Simulation summary

- SrV2PdS8 (P-3): HSE06 volume 22 Å^3/atom
- hexagonal FeCo4Mn (P6/mmm), uniaxial [0001] strain of +1.2%: r2SCAN (remark: doubtful) volume 12 Å^3/atom
- monoclinic Ta2CuAgAl2 (C2/m): PBEsol volume 15 Å^3/atom
- CaMg5Se6 (C2/m), at 4 GPa: PBEsol volume 20 Å^3/atom
- monoclinic SnPbGe4 (Cm): r2SCAN volume 28 Å^3/atom
- orthorhombic ScNiC2 (Amm2): PBEsol volume 10 Å^3/atom
- cubic Lu2Si2O7 (Fd-3m): PET-MAD-S 1.6 (machine-learned potential) volume 10 Å^3/atom; vs experiment: Lu2Si2O7 (C2/m): volume 12.51 Å³/atom (293 K, diffraction)
- monoclinic Li4IrO4 (C2/m): PBEsol (remark: not the ground state) volume 12 Å^3/atom
- trigonal ordered W0.75Mo0.25STe (P3m1), (0001) in-plane biaxial strain of -3%: r2SCAN+D3(BJ) volume 20 Å^3/atom
- tetragonal La4GeP (P4/mmm): LDA volume 29 Å^3/atom
- orthorhombic TiNb2WP4 (Pmm2): optB86b-vdW volume 15 Å^3/atom
- monoclinic ordered Mg0.25Hg0.25Zn0.25Cd0.25Te (Cm): PBEsol volume 32 Å^3/atom